Within r2SCAN+rVV10, MnWO4 (space group P2/c) is found to have a ΔHf of -2.3 eV per atom. Experimentally, it has a formation enthalpy of -1305 kJ/mol (monoclinic, 298 K).

CsCl-type NiAl was studied in HSEsol, where its compression modulus equals 182 GPa. In experiments on it, the bulk modulus is 166 GPa.

Ag7PbP3S12 (space group P21/c, monoclinic) (with r2SCAN cell and atomic positions) was studied in G0W0 from r2SCAN, plus r2SCAN's shift by spin-orbit coupling, where its calculated energy gap equals 2.5 eV. Measurements on Ag7PbP3S12 (monoclinic) find a band gap of 2.09 eV.

zinc-blende GaAs (space group F-43m) was studied in r2SCANh (remark: without LO-TO splitting), where its top zone-centre optical mode equals 269 cm-1. Experiment gives GaAs (F-43m) a highest zone-centre phonon of 269 cm⁻¹ (far-infrared ellipsometry).

orthoferrite YbFeO3 (space group Pnma) was studied in r2SCAN+U, where its ΔHf equals -2.6 eV per atom.

B1 CdO was studied in revPBE, where its ΔHf equals -0.9 eV per atom. When it is measured, the formation enthalpy is -61.7 kcal/mol (monteponite, 298 K).

Within AM05, CsCl-type PdAl is found to have a lattice constant a of 3.040 angstrom. Experimentally, it has a = 3.03 Å (B2, phase stable above 700 C).

Within vdW-DF2, SiP2O7 (space group Pa-3) is found to have an average volume per atom of 12 Å³ per atom. As measured, SiP2O7 (P21/c) has a volume of 10.88 Å³/atom (diffraction).